Computed values

As measured, GaS (3-layer polytype, R-3m) has a band gap of 2.55 eV (film, room-temperature photoluminescence).
Task: estimate the HSE result for GaS (R3̄m, rhombohedral).
Answer: calculated max. energy gap near E_F 2.115 eV and calculated E_LUMO − E_HOMO 2.115 eV

Q: What does HSE give for the K_La[0] defect in KLaTi₂O₆ (Imm2, orthorhombic) (40-atom host supercell)?
A: The calculated max. energy gap near E_F is 2.826 eV, the calculated E_LUMO − E_HOMO is 0.000 eV, the total magnetic moment per cell is 2 μ_B and the max. atomic spin moment m_s is 0.157 μ_B.